SnHf₃O₈ in I4̄2m, #121, (001) in-plane biaxial strain of +3.6% by r2SCAN+D3(BJ)-ATM → mean atomic volume 11.8 A^3/atom
PNO₂F₆ in Cmmm, #65 by r2SCAN+D3(BJ) (remark: doubtful: two programs disagree under rVV10) → mean atomic volume 11.6 A^3/atom
MnMo₂Re in F4̄3m, #216 by GGA-PBEsol (remark: not the ground state) → mean atomic volume 14.2 A^3/atom
AgRbCsSb in Ama2, #40 by HSE → mean atomic volume 41.1 A^3/atom
Nb₂AsP in Pc, #7 by r2SCAN+D3(BJ) → mean atomic volume 16.5 A^3/atom
SnHgCuNaSe₄ in I4̄, #82, (110) in-plane biaxial strain of +1.2% by HSE → mean atomic volume 28.1 A^3/atom
Zn₅CdS₃Se₃ in P3m1, #156 by Stillinger-Weber (force field) → mean atomic volume 22.2 A^3/atom
Sc3Ru2Al in P4/mmm by PET-OMAD-S (machine-learned potential) → mean atomic volume 16.9 A^3/atom
AuCuCs₂O₄ in Amm2, #38 by GGA-PBEsol → mean atomic volume 22.9 A^3/atom
HgTi in P4/mmm, #123 by HSE → mean atomic volume 18.5 A^3/atom; vs experiment: volume = 18.29 Å³/atom (diffraction)
Ga3AlPBi3 in Amm2 by HISS → mean atomic volume 28.3 A^3/atom
AlInN₂ in R3m, #160 by PET-OMat-S (machine-learned potential) → mean atomic volume 13.2 A^3/atom
Pt₄Sc₄Mg₃Li in P1̄, #2 by r²SCAN → mean atomic volume 18.2 A^3/atom
Ga₄AuRu₂ in I4/mmm, #139 by AM05 → mean atomic volume 15.5 A^3/atom
BaNa2HfSe3S in Cm by BEEF-vdW → mean atomic volume 28.8 A^3/atom
PtPdH₆ in R3̄, #148, (101̄0) in-plane biaxial strain of -0.8% by GGA-PBEsol → mean atomic volume 8.0 A^3/atom